[DFT (PBEsol)] ScTi₃(0 0 1) surface (Pmmn, No. 59), 15.7 Å film: specific surface energy = 1.7 J/m^2
[DFT (PBEsol)] SrHf₃As₄ (P6₃/mmc, No. 194), Zr atom occupying a Hf lattice site (site 2 of 2), 1 in 18: density of states within about 0.4 eV of the Fermi energy = 0.353 states/eV per atom
[PBEsol+D3(BJ)] BSe (boron monoselenide) (R3m, No. 160), 2D form, 4 layers: theoretical minimum direct band gap = 2.867 eV
[r2SCAN meta-GGA] Ca₂GaAl₂ (C2/m, No. 12), neutral missing Al atom (4-fold site), 30-atom cell: average outward relaxation of the first-neighbor shell around the defect = 0.149 angstrom, largest displacement magnitude among host-lattice atoms = 0.272 angstrom
[vdW-DF-cx] ScNiSn(1 1 0) surface (F4̄3m, No. 216), 10.8 Å film: work function = 4.0 eV
[DFT-LDA] Sc6SiSe5, (010) film, about 12 Å thick ({110} on the underlying cubic axes), with Al for the outermost Sc: density of states within about 0.2 eV of the Fermi energy = 0.336 states/eV per atom
[HSE06 hybrid DFT] Mn₄AlFeCo₂C₈ (C2, No. 5) (remark: doubtful): largest on-site spin moment = 3.237 μ_B, ΔE_mix vs. I4̄ Mn₂FeCoC₄ and I4̄ Mn₂AlCoC₄ = 15.77 meV per atom
[r2SCAN meta-GGA] LaFe3B4O12 (R32), neutral B vacancy (site 2 of 2), 40-atom cell, from the pure elements (remark: not the ground state; doubtful): E_f = 8.3 eV
[r2SCAN+rVV10] Pb₄Hf₃TiO₁₂ (Pm, No. 6), Sn atom occupying a Pb lattice site (site 3 of 3), 1 in 8: energy of substitution = 0.3 eV
[DFT (PBEsol)] AgAu3In8 (P422): theoretical band gap = 0.0 eV
[DFT (PBEsol)] TiMoAlN (P3̄m1, No. 164), neutral antisite Al on the Ti sublattice, 32-atom cell: density of states within about 0.4 eV of the Fermi energy = 0.589 states/eV per atom
[DFT (PBEsol)] HfV₆Sn₆(101̄1) surface (P6/mmm, No. 191), 8.3 Å film: specific surface energy = 1.6 J/m^2
[PBEsol+SOC] L11 PtCu, Cd atom occupying a Pt lattice site, 25% Cd: density of states within about 0.4 eV of the Fermi energy = 0.501 states/eV per atom
[HSE06 hybrid DFT] La₂Ni₂GeAs (P6̄m2, No. 187), neutral Ge interstitial, 24-atom cell, from the pure elements (remark: doubtful: it includes the strain energy of another functional's geometry): E_f = 0.1 eV
[DFT (PBEsol)] LaAuAsH(112̄0) surface (P3m1, No. 156), 6.5 Å film: film thickness (nucleus to nucleus) = 6.295 angstrom, shortest interatomic distance d_min = 1.720 angstrom
[r2SCAN+D3(BJ)] MgAg₃Ga₃(101̄1) surface (R3̄, No. 148), 12.2 Å film: density of states within about 0.2 eV of the Fermi energy = 0.320 states/eV per atom
[r2SCAN meta-GGA] MoZn₃(0001) surface (P6₃/mmc, No. 194), 15.5 Å film: work function = 4.5 eV
[r2SCAN+rVV10] PdFe₂Cu₂Ni₂ (P1̄, No. 2) (remark: doubtful: it includes the strain energy of another functional's geometry): ΔE_mix vs. P1̄ PdCu₄Ni₂ and P1̄ PdFe₄Ni₂ = 6.851 meV per atom
[r2SCAN meta-GGA] SrPbZr₃O₈ (Cm, No. 8): V/N = 16 Å³/atom
[r2SCAN meta-GGA] Mo2C (P-31m), Mg substituting for Mo, 1 in 18: lattice parameter along the a axis = 5.212 angstrom, lattice parameter c = 4.777 angstrom, mean dopant-site bond length (CN = 3) = 2.179 angstrom, relative change in mean atomic volume = 0.366 %
[DFT (PBEsol)] Zr10In3Bi3 (P-62m): density of states within about 0.4 eV of the Fermi energy = 0.710 states/eV per atom
[r2SCAN+SOC] Sc₃PtGa₅(101̄0) surface (P6̄2m, No. 189), 17.2 Å film (remark: doubtful: it includes the strain energy of another functional's geometry): specific surface energy = 1.6 J/m^2
[SCAN+rVV10] In₃Se₂S (P3m1, No. 156), neutral antisite Se on the S sublattice (site 2 of 2), 36-atom cell, from the pure elements (remark: doubtful: it includes the strain energy of another functional's geometry): E_f = 0.2 eV
[optB88-vdW] Al₄Zr₂C₅ (R3̄m, No. 166), Pt atom occupying an Al lattice site (site 2 of 2), 25% Pt: density of states within about 0.4 eV of the Fermi energy = 0.167 states/eV per atom
[HSE06 hybrid DFT] Sr₂TiO₃F₂(1 0 0) surface (P4/nmm, No. 129), 7.5 Å film: specific surface energy = 0.5 J/m^2
[r2SCAN meta-GGA] Cu₂HgSnS₄ (Pmn2₁, No. 31): theoretical band gap = 0.0 eV; vs experimental value: Cu2HgSnS4 (I-42m): band gap 0.83 eV (powder, UV/Vis/NIR diffuse reflectance)
[BEEF-vdW] WC-type niobium mononitride, Ge atom occupying a Nb lattice site, 1 in 18: energy of substitution = 4.5 eV
[DFT-LDA] Ni₃Si (trinickel silicide) (Pm3̄m, No. 221): density of states within about 0.4 eV of the Fermi energy = 0.641 states/eV per atom
[r2SCAN meta-GGA] Sn₂GeSi₅ (Cmm2, No. 35), neutral antisite Sn on the Ge sublattice, 32-atom cell, from the pure elements: E_f = 0.4 eV
[MACE-MPA-0 (machine-learned potential)] TiIrO₄ (I4₁md, No. 109): V/N = 11 Å³/atom
[r2SCAN+rVV10] Ru6Ta3Mo3Ni4 (Fmm2) (remark: doubtful: it includes the strain energy of another functional's geometry): formation energy = 0.0 eV/atom
[N12] Hf₂Fe₂IrRhIn₂ (P4̄m2, No. 115): theoretical band gap = 0.0 eV